DFT results

According to PBEsol, Pb4MgS2Se3 (space group R-3m) has a computed Eg (direct) of 0.287 eV.
According to r²SCAN, CdRhF6 (space group R-3) has a magnetic moment of 0.1 μB per atom.
At the r²SCAN level, AgZnTe2 (space group I-42d) (+3% uniaxial strain along [110]) shows a V/N of 30 Å³/atom.
At the r²SCAN level, Mg3BN3 (space group P4/mmm) (+2% biaxial strain in the (001) plane, other dimensions held) shows a strong-absorption onset (α = 10 μm⁻¹) of 3.827 eV, a R(589 nm) of 14.30 %, a n(589 nm) of 2.205, a k at 589 nm of 0.139, a n(193 nm) of 2.324 and a k at 193 nm of 0.818.
At the PBEsol level, EuFCl (space group P4/nmm) (+2% uniaxial strain along [001], other dimensions held) shows a ⟨dNN⟩ of 2.662 Å, a shortest Cl–X distance (X in the first shell) of 3.023 Å and a maximum distance from Cl to its first-shell neighbors of 3.483 Å.
According to r²SCAN, Cd6ZnS2Se5 (space group R3m) (-3.6% biaxial strain in the (0001) plane, other dimensions held) has a computed band gap of 1.2 eV.
At the r²SCAN level, Sr2CaGa2As4 (space group C2/m) (-1.2% biaxial strain in the (001) plane) shows a maximum distance from Ca to its first-shell neighbors of 3.330 Å and an out-of-plane strain ε⊥ for the (001) orientation of 0.719 %.
According to r²SCAN, Ca2MnO4 (space group I4/mmm) (remark: not the ground state) has a maximum local spin moment of 2.685 μ_B. Experimentally, it has an ordered moment of 2 μB (tetragonal, for Mn, 4.2 K).
At the r²SCAN level, Ag3AsS4 (space group Pmn21) shows a V/N of 23 Å³/atom. As measured, Ag3AsS4 (Pmn21) has a volume of 22.33 Å³/atom (diffraction).
According to WC, CdMgSeTe (space group Pmn21) has a CBM effective mass of 0.12 m0.
According to SevenNet-l3i5 (machine-learned potential), CsVSb (space group P4/nmm) has a lowest zone-centre optic mode frequency (negative when imaginary) of 32.95 cm^-1.
At the PBEsol level, KBaAs (space group P-62m) shows a ΔEf of -0.7 eV per atom.
According to PBEsol, SrPb2SnTe3S (space group Pm) (-2% uniaxial strain along [100]) has a computed band gap of 0.6 eV.
According to r²SCAN, V2Ni5Pd5 (space group Pmmm) (on the lattice of Nb2Ni5Pd5) (remark: doubtful) has a density of states within about 0.4 eV of the Fermi energy of 1.070 states/eV per atom, a spin polarization near EF of 43.63 % and a maximum local spin moment of 1.674 μ_B.
At the PBEsol level, LaSc3As4 (space group Cmmm) shows a density of states within about 0.2 eV of the Fermi energy of 0.141 states/eV per atom.
At the r²SCAN level, BaNiGa2 (space group Cmcm) shows a density of states within about 0.2 eV of the Fermi energy of 0.563 states/eV per atom.
According to PBEsol, hexagonal close-packed Al (+1.6% uniaxial strain along [0001], other dimensions held) has a density of states within about 0.2 eV of the Fermi energy of 0.429 states/eV per atom and an average electron speed at the Fermi level of 14.69 10⁵ m/s.
According to M06-SX, MnPdSeS3 (space group Cm) has a computed band gap of 0.0 eV.
At the LAK level, Mo3Cr2 (space group P4/mmm) (+1.2% uniaxial strain along [001]) shows a density of states within about 0.2 eV of the Fermi energy of 0.512 states/eV per atom.
At the HSE06 level, MgVF6 (space group C2/m) (-1% biaxial strain in the (100) plane) shows a maximum local spin moment of 0.822 μ_B, an energy relative to the unstrained structure of 0.779 meV/atom and a mean biaxial stress (tension positive) of -0.682 GPa.
At the LDA level, Pt2PdFe3 (space group P3m1) shows a magnetic moment of 1.6 μB per atom.
According to MACE-MPA-0 (machine-learned potential), Sr5O4Se (space group C2/m) has a bulk modulus B of 47 GPa.
At the HSE12s level, Ca2Co2Cu (space group Immm) (spins up-up-down) (remark: doubtful: the run may have ended in a false, metastable or unconverged electronic or spin state) shows a density of states within about 0.4 eV of the Fermi energy of 0.436 states/eV per atom, a spin polarization near EF of 1.97 %, a maximum local spin moment of 1.970 μ_B and a ΔE with respect to the parallel-spin start of -188.8 meV per Co atom.
At the r²SCAN level, BeAl2P2 (space group P63/mmc) shows a ρ_calc of 2.434 g/cm^3, a ⟨dNN⟩ of 2.400 Å, a unit cell dimension a of 3.580 Å, a c-axis length of 15.36 Å and an average distance from the Be site to its 6 nearest neighbors of 2.476 Å.